DFT results

formula	space group	theory	volume [Å³/atom]	experiment
In2GaAlS6	R3	PET-OMat-S+D3(BJ) (machine-learned potential)	19.7	-
Al$_3$InAs$_4$	I$\bar{4}$2m, no. 121	DFT-PBEsol	24.0	-
AsSbSTe$_2$	R3m, no. 160	PBE+D3(BJ)	26.5	-
Co3Ni2Si10	C2/m	DFT-r2SCAN	12.6	-
Ti$_2$ZrHfO$_8$	Pmmm, no. 47	SevenNet-l3i5 (machine-learned potential)	11.9	-
LuAu2In	Fm-3m	PET-OMat-S (machine-learned potential)	20.5	volume 19.84 Å³/atom (diffraction)
SnSrO$_2$	P2$_1$/m, no. 11	DFT-PBEsol	20.3	-
Pb3SiGe2Sn2	Fmm2	DFT-PBEsol	31.5	-